Simulation summary

[r2SCAN+rVV10] Y3InS6 (Cmc21), (110) surface: ionization potential (IP) = 6.02 eV
[HSE06 with spin-orbit coupling where it matters, averaged at 300 K, over all directions] zinc-blende GeSi: ⟨mh*⟩ (HSE06) = 0.31 m_0
[r²SCAN] Zr5Ge4 (P63/mcm): magnetic moment = 0.00 μB per atom
[r2SCAN+rVV10] SmPdGa3 (I-4m2): equilibrium crystal shape (ECS) elongation = 1, flatness of the minimum-surface-energy crystal shape = 1.1, proportion of the equilibrium particle surface occupied by the dominant facet type = 46 %, Wulff-averaged surface energy = 1.39 J/m2, E_f of a 5 nm nanoparticle = -0.556 eV per atom, Wadell sphericity of the Wulff polyhedron = 0.94
[r²SCAN] Na2Ti2O5 (C2/m): atomic volume = 13.5 A^3/atom
[r²SCAN] BaLa3MgAlO8 (Amm2), (100) surface: surface energy = 1.16 J/m2
[HSEsol] Mg8Sn8Sb15F (C2): magnetic moment = 0.00 μB per atom
[r2SCAN+rVV10] KNa2Au3Bi2 (R-3m), no spin: ρ = 8.60 g/cm³, E_coh = 2.83 eV per atom, DOS at EF = 0.01 per eV per atom
[r2SCAN+rVV10] Nb5Mo (P4/mmm): equilibrium crystal shape (ECS) elongation = 1, flatness of the minimum-surface-energy crystal shape = 1, Wulff-averaged surface energy = 2.76 J/m2, E_f of a 5 nm nanoparticle = 0.329 eV per atom, Wadell sphericity of the Wulff polyhedron = 0.96
[r2SCAN+U+rVV10] O'3-NaNiO2 (C2/m): largest atom-resolved magnetic moment = 0.99 Bohr magnetons, magnetisation μ0M = 0.00 T, min(E_non-FM) − EFM = -4 meV per magnetic atom; vs experiment: ordered moment 1 μB (monoclinic Jahn-Teller distorted layered structure, powder, for Ni, neutron diffraction)
[r²SCAN] Ni3P (I-4): equilibrium crystal shape (ECS) elongation = 1.18, flatness of the minimum-surface-energy crystal shape = 1, proportion of the equilibrium particle surface occupied by the dominant facet type = 52 %, Wulff-averaged surface energy = 1.667 J/m2, E_f of a 5 nm nanoparticle = -0.293 eV per atom, Wadell sphericity of the Wulff polyhedron = 0.92
[r²SCAN] BaAu2Zn3 (C2/m), interstitial Cl: binding energy of a single interstitial Cl atom = 1.99 eV, change in cell volume induced by one extra chlorine atom = 31.0 Å³, change in total magnetization of the cell upon insertion of one Cl atom = 0.00 Bohr magnetons